Calculated properties

Within rVV10, triclinic HfSeS₄ (space group #2) is found to have a highest phonon frequency at q = 0 for the cell used in the calculation of 325.3 cm⁻¹.
Within r2SCAN+SOC, rhombohedral Ti₂Ru₃Bi₂ intermetallic (space group #160) is found to have a formation energy from the elements of -0.23 eV per atom.
tetragonal RaLi₂GeSe₄ (space group #121) was studied in r²SCAN, where its lowest optical-branch frequency at the BZ center (negative for an imaginary mode) equals 55.82 cm⁻¹.
Within HSE, rhombohedral Ga₄InP₂As₃ (space group #160) is found to have a computed Eg (direct) of 1.412 eV.
monoclinic MoSTe (space group #8) (ε_[010] = -1.5%, uniaxial) was studied in r2SCAN+D3(BJ), where its lowest optical-branch frequency at the BZ center (negative for an imaginary mode) equals 81.57 cm⁻¹.
Within SG4, tetragonal Sc₂MgSi₂ (scandium magnesium silicide) (space group #127) (remark: doubtful) is found to have an electronic density of states near the Fermi level (within about 0.2 eV) of 0.386 states/eV per atom.
Within MACE-MPA-0+D3(BJ) (machine-learned potential), tetragonal BiLaO₂Se (space group #107) (remark: without LO-TO splitting) is found to have a highest optical phonon frequency at Γ of 417 cm⁻¹.
Within GGA-PBEsol, tetragonal dipotassium tellurate (space group #139) is found to have an average volume per atom of 15.1 Å^3/atom. Experimentally, K2TeO4 (Pnma) has a volume of 18.52 Å³/atom (diffraction).
KHg2BSe2S2 (space group Pmn21) was studied in HSE (remark: doubtful), where its computed bandgap energy equals 0.64 eV.
MgWO4 (space group C2/c) was studied in r2SCAN+rVV10, where its cell length a equals 6.269 Å, its lattice parameter b equals 12.00 Å, its lattice parameter c equals 4.829 Å, its density equals 6.460 g/cm³, its avg. NN distance rNN equals 1.845 Å and its β angle of the conventional unit cell equals 129.6 deg. In the lab, MgWO4 (P2/c) shows a density of 6.89 g/cm³.
tetragonal WPt₂ intermetallic (space group #139) was studied in rev-vdW-DF2, where its computed bandgap energy equals 0.00 eV.
Within GGA-PBEsol, triclinic In₂Hg₂Cu₂TeS₅ (space group #1) is found to have a lowest optical-branch frequency at the BZ center (negative for an imaginary mode) of 32.17 cm⁻¹.
monoclinic BiSc₆Sb₂S₃ (space group #12) was studied in HSE, where its computed bandgap energy equals 0.00 eV.
Within PET-MAD-S 1.6 (machine-learned potential), Mg3ZnO4 (space group P3m1) (+2% uniaxial strain along [0001]) is found to have an average volume per atom of 12.0 Å^3/atom.
Within PET-OMat-S (machine-learned potential), monoclinic Ba₆Te₂S₃Se (space group #5) (remark: without LO-TO splitting) is found to have a highest optical phonon frequency at Γ of 194 cm⁻¹.
Within GGA-PBEsol, rhombohedral Ni₄Ag intermetallic (space group #166) is found to have an aggregate shear-wave velocity VS of 2.815 km/s and a θD from elastic constants of 413.2 K.
Within rSCAN, Cs2NaCdF6 (space group Fm-3m) (+3.6% biaxial strain in the (001) plane) is found to have an electronic density of states near the Fermi level (within about 0.2 eV) of 0.881 states/eV per atom.
Within MACE-MPA-0 (machine-learned potential), orthorhombic NaAgSe (sodium silver selenide) (space group #67) (remark: doubtful: it relaxed to a cell whose proportions differ from the given one's by over 8%) is found to have an average volume per atom of 28.3 Å^3/atom.
Within GGA-PBEsol, tetragonal NaRbH₂Cl₄ (space group #97) (remark: doubtful) is found to have a hole effective mass mh* harmonically averaged over directions of 1.303 m_0.
Within rVV10, HfPd2Au (space group I4/mmm) is found to have an average volume per atom of 17.3 Å^3/atom.
Within OFR2, monoclinic Sc₂InS (scandium indium sulfide) (space group #12) is found to have an electronic density of states near the Fermi level (within about 0.4 eV) of 0.485 states/eV per atom.
Within r2SCAN+D3(BJ), trigonal Ti₃TeSe₅ (space group #157) is found to have an average volume per atom of 22.8 Å^3/atom.
Within MACE-MPA-0 (machine-learned potential), quaternary Heusler SnNiCoMn ((001) plane strained biaxially by -1%) is found to have a lowest optical-branch frequency at the BZ center (negative for an imaginary mode) of 167.3 cm⁻¹.
Within DFT-LDA, tetragonal Pd₃Ge (palladium germanide) (space group #140) is found to have a formation energy from the elements of -0.47 eV per atom.